Calculated properties

1. ZrMoCo4 in F-43m: PBEsol+SOC mean density of states in a window of roughly ±0.2 eV centred on E<sub>F</sub> 1.685 states/eV per atom
2. MgCd<sub>2</sub>HgSSe<sub>3</sub> in No. 6: PBEsol polycrystalline longitudinal sound velocity 3.622 km/s, polycrystalline shear wave velocity 1.662 km/s, elastic Debye temperature θ<sub>D</sub> 186.1 K
3. KRbNaInF<sub>6</sub> in No. 216: PBEsol ε<sub>∞</sub> (isotropic average) 2.128, long-wavelength index of refraction (isotropic average) 1.459, double refraction (n<sub>e</sub> − n<sub>o</sub>) 0.000
4. WCu<sub>2</sub>Ni in No. 123: PET-OMat-S (machine-learned potential) elastic modulus C<sub>11</sub> 233.6 GPa, elastic modulus C<sub>12</sub> 253.9 GPa, elastic modulus C<sub>13</sub> 154.0 GPa, elastic modulus C<sub>33</sub> 237.9 GPa, elastic modulus C<sub>44</sub> 62.41 GPa
5. ZrMoSe<sub>4</sub> in No. 59: r2SCAN+rVV10 atomic volume 22.7 Å3/atom
6. Li4AgCl5 in R3m, -2% uniaxial strain along [1-100]: r²SCAN (remark: without LO-TO splitting) highest-frequency Γ mode without LO–TO splitting 430 1/cm
7. MgZn<sub>5</sub>SSe<sub>5</sub> in No. 6: HSE06 calculated smallest direct gap 2.651 eV
8. CaHfNbIr<sub>2</sub> in No. 119: PBEsol (remark: without LO-TO splitting) highest-frequency Γ mode without LO–TO splitting 229 1/cm
9. InGa<sub>4</sub>PAs<sub>4</sub> in No. 160, at 3 GPa: HSE06 lowest zone-center optical phonon frequency (negative if imaginary) 39.46 1/cm
10. Ga<sub>4</sub>PBi<sub>2</sub>Sb in No. 160: PET-OMAD-S (machine-learned potential) atomic volume 27.7 Å3/atom
11. Ba<sub>2</sub>IrZnN in No. 123, +2% uniaxial strain along [110]: HISS calculated electronic band gap 0.00 eV
12. Cd<sub>3</sub>Sn<sub>2</sub>Se<sub>2</sub>Te<sub>3</sub> in No. 160: PBEsol mean density of states in a window of roughly ±0.2 eV centred on E<sub>F</sub> 0.193 states/eV per atom
13. Ag<sub>3</sub>Al<sub>5</sub> in No. 38: EAM (force field) (remark: doubtful: it relaxed to a cell whose proportions differ from the given one's by over 8%) Voigt–Reuss–Hill shear modulus 28.84 GPa, isotropic Young's modulus in the Voigt–Reuss–Hill (VRH) scheme 79.10 GPa, Hill-averaged Poisson ratio 0.371, polycrystalline longitudinal sound velocity 4.967 km/s, polycrystalline shear wave velocity 2.247 km/s, elastic Debye temperature θ<sub>D</sub> 295.4 K
14. Hf5Pt3 in P-4m2, +2% uniaxial strain along [001]: PBEsol atomic volume 18.4 Å3/atom
15. AgAu3Br3I in Cm: r²SCAN atomic volume 33.3 Å3/atom
16. MoRu<sub>4</sub>Co in No. 146, +0.8% biaxial strain in the (0001) plane: r²SCAN perpendicular strain ε<sub>⊥</sub> along the (0001) normal -0.569 %
17. In<sub>2</sub>Al<sub>2</sub>N<sub>3</sub>As in No. 35, at 4.5 GPa: r²SCAN calculated electronic band gap 0.00 eV
18. MgAgTe<sub>2</sub> in No. 38: HSE06 (remark: doubtful: it relaxed to a cell whose proportions differ from the given one's by over 8%) mean density of states in a window of roughly ±0.2 eV centred on E<sub>F</sub> 0.318 states/eV per atom, mean Fermi speed 6.785 10⁵ m/s
19. LaCuAl<sub>6</sub> in No. 123: PET-MAD-S 1.6 (machine-learned potential) (remark: without LO-TO splitting) highest-frequency Γ mode without LO–TO splitting 423 1/cm
20. CaTeF<sub>6</sub> in No. 225: HSE06 calculated smallest direct gap 5.765 eV
21. Ca<sub>3</sub>Pb<sub>6</sub>BiSb<sub>2</sub> in No. 12: HISS calculated electronic band gap 0.00 eV
22. CdSc<sub>4</sub>P<sub>4</sub>S in No. 160: PET-OMAD-S (machine-learned potential) (remark: without LO-TO splitting) highest-frequency Γ mode without LO–TO splitting 385 1/cm
23. MgAl<sub>2</sub>S<sub>4</sub> in No. 111: r²SCAN crystal density 2.244 g/cm^3, mean nearest-neighbour distance 2.296 Å, unit cell dimension a 5.178 Å, unit-cell parameter c 5.700 Å, Al–neighbour distance averaged over the 4 closest atoms 2.271 Å
24. MgScNO in No. 51: PBEsol bulk modulus 142 GPa
25. Si3GeO8 in P-4: r²SCAN ε<sub>∞</sub> (isotropic average) 2.266, long-wavelength index of refraction (isotropic average) 1.505, double refraction (n<sub>e</sub> − n<sub>o</sub>) 0.009
26. BaPdSb in No. 187: HSE06 calculated electronic band gap 0.00 eV
27. CdBeGeS2O2 in C2, No. 5: HSE06 ΔE<sub>f</sub> -1.27 eV atom⁻¹
28. Mg<sub>2</sub>Pb<sub>4</sub>S<sub>3</sub>Se<sub>3</sub> in No. 8: MACE-MPA-0 (machine-learned potential) Voigt–Reuss–Hill shear modulus 22.21 GPa, isotropic Young's modulus in the Voigt–Reuss–Hill (VRH) scheme 58.22 GPa, Hill-averaged Poisson ratio 0.311, polycrystalline longitudinal sound velocity 3.510 km/s, polycrystalline shear wave velocity 1.839 km/s, elastic Debye temperature θ<sub>D</sub> 208.0 K
29. BeO in No. 223, at 10 GPa: r²SCAN atomic volume 8.0 Å3/atom [observed: BeO (P63mc) at ambient pressure: volume 6.90 Å³/atom (diffraction)]
30. Ba<sub>2</sub>CoAuN in No. 123: PBEsol atomic volume 22.5 Å3/atom
31. Ti4NiCu in P4/mmm: HSE06 ΔE<sub>f</sub> -0.19 eV atom⁻¹
32. Ba<sub>2</sub>IrO<sub>4</sub> in No. 139, +0.5% biaxial strain in the (110) plane: PET-MAD-S 1.6 (machine-learned potential) lowest zone-center optical phonon frequency (negative if imaginary) 96.01 1/cm